First-principles data

compound	space group	system	measured	method	result
Li2ScYS4	C2/m	-	-	r2SCAN	hole mass (harmonic mean over directions) 0.829 m_e
cesium copper tribromide (CsCuBr3)	C2221, No. 20	-	volume = 30.98 Å³/atom (diffraction)	PBEsol	volume 29.6 Å³/atom
germanium dioxide (GeO2)	P6222, No. 180	in the TiO2 lattice	unstrained GeO2 (rutile, P42/mnm): band gap = 4.68 eV (10 K, optical absorption)	HSEsol	computed band gap 3.21 eV
RuCo3Si8	R-3m	at 2.5 GPa	-	PBE	change in volume -1.367 %